Calculated properties

According to HSE06 hybrid DFT, Na₂ZnF₄ in Pbam has a magnetic moment of 0.00 μ_B/atom.
According to r2SCAN meta-GGA, CaY₂NS₂ in P3̄m1 has a computed electronic band gap of 0.00 eV.
At the the study of doping limits (r2SCAN+rVV10, against HSE06's band edges) level, ordered Mg₀.₇₅Zn₀.₂₅Te in I4̄2m shows a depth of the n-type pinning level below the bottom of the conduction band of 0.43 eV.
According to r2SCAN meta-GGA, BiInTeO₆ (112̄4) in P3̄1c has a specific surface energy of 0.95 J m⁻².
According to r2SCAN meta-GGA, Zr₅Ge₃C in P6₃/mcm has a rigidity modulus of 94 GPa and a tensile modulus of 230 GPa.
According to the study of a defect in DD-RSH-CAM (with r2SCAN's lattice and size correction), Al_Si in alpha-silicon nitride has a defect acceptor level above the VBM (DD-RSH-CAM) of 1.46 eV and a DD-RSH-CAM energy separation between the deepest defect level and the nearer of the VBM and CBM of 1.46 eV.
According to r2SCAN+rVV10, NaCl-type tin telluride has a mass density of 6.46 g/cm³, an energy above the convex hull of competing phases of -39 meV atom⁻¹, a cohesive energy per atom of 3.27 eV per atom and a density of states at the Fermi level of 0.00 per eV per atom. In experiments on it, the density is 6.445 g/cm³ (cubic, 298 K) and the cohesive energy is 568 kJ/mol, or 2.94 eV per atom (heats of formation).
According to r2SCAN meta-GGA, Sr₄PtO₆ in R3̄c has a rigidity modulus of 55 GPa and a tensile modulus of 140 GPa.
At the r2SCAN meta-GGA level, V_O (q = 0) in Cu₂InO₄ in C2/m shows a ΔM_tot per vacancy of 0.06 μB.
At the HSE06, intrinsic part, bands filled at 300 K level, NaLi₂Bi in Fm3̄m shows a spin Hall conductivity (HSE06) of 0 ħ/e S/cm and a HSE06 spin Hall conductivity with spin polarization parallel to the spin current of 0 ħ/e S/cm.
At the r2SCAN meta-GGA level, K₂ZnF₄ (potassium tetrafluorozincate) in I4/mmm shows a r2SCAN electronic dielectric constant of 2.11.
At the HSE06 hybrid DFT level, In₂GaAs₃ in I4̄m2 shows a computed E_g (direct) of 0.59 eV and a computed electronic band gap E_g with SOC included of 0.46 eV.
At the r2SCAN+U level, Ca₁₂Fe₄Al₄Zr₇GeSi₄O₄₈ in P1 shows a cell volume per atom of 12.2 Å^3/atom.
According to r2SCAN meta-GGA, β-zinc diphosphide (101̄) in P2₁/c has a specific surface energy of 0.77 J m⁻².
According to r2SCAN+rVV10, beta-lead tellurite (101) (remark: may be polar) has a specific surface energy of 0.60 J m⁻².
According to DFT-LDA, BaAuGa in P6₃/mmc has a B_0 of 54 GPa.
At the HSEsol level, NdIn₃Al₈Sb₁₂ in P1 (remark: 4f moments left out) shows a magnetic moment of 0.00 μ_B/atom.
At the rev-vdW-DF2 level, 2H-niobium ditelluride in P6₃/mmc shows a magnetic moment of 0.00 μ_B/atom.
According to r2SCANh, Cu2HgSnS4 in I-42m has a cell volume per atom of 21.3 Å^3/atom.
According to r2SCAN meta-GGA, antiperovskite Ba₃SnO in Pm3̄m has a computed electronic band gap of 0.00 eV.
At the r2SCAN meta-GGA level, La₂Al₂Sn in P4/mbm shows a mass density of 5.50 g/cm³, an energy above the convex hull of competing phases of 129 meV atom⁻¹, a cohesive energy per atom of 4.23 eV per atom and a density of states at the Fermi level of 0.45 per eV per atom.
At the r2SCAN meta-GGA level, CoRhAs in Pnma shows a cell volume per atom of 12.9 Å^3/atom. Experiment gives CoRhAs (Pnma) a volume of 12.99 Å³/atom (diffraction).
At the r2SCAN meta-GGA level, Cs₅AsS₄Cl₂ (011) in Amm2 shows a specific surface energy of 0.15 J m⁻².
At the a fit to the RPA's screening (on r2SCAN's bands) level, ordered Cd₀.₂₅Zn₀.₇₅Te in P4̄3m shows a reciprocal screening length of 1.16 Å⁻¹.
According to r2SCAN meta-GGA, Cu₂Au₆Ga (100) in P4₂/mnm has a work function φ of 4.62 eV.
According to r2SCAN meta-GGA, MnTaNbO₆ (031) in P2₁2₁2 has a specific surface energy of 1.13 J m⁻².
According to a fit to the RPA's screening (on r2SCAN's bands), Ag2HfS3 in Cmce has a reciprocal screening length of 1.33 Å⁻¹.
According to optB86b-vdW, Ta₂Se (0001) in P3̄m1 has a work function φ of 5.25 eV.
According to r2SCAN meta-GGA, TiVO₃ (112̄0) in R3c has a specific surface energy of 1.66 J m⁻².
According to HSE06 hybrid DFT, BaZn₂O₃ in Cmc2₁ has a computed E_g (direct) of 3.54 eV, a computed electronic band gap E_g with SOC included of 3.54 eV, a mass density of 5.82 g/cm³ and an energy above the convex hull of competing phases of 9 meV atom⁻¹.
According to HSE06 hybrid DFT, Sr₄BiV₆WO₂₂ in P1 has a computed electronic band gap of 0.45 eV.
According to r2SCANh, ordered AgCd₀.₁₂₅Zn₁.₈₇₅GaS₄ in I4̄ has a magnetic moment of 0.00 μ_B/atom.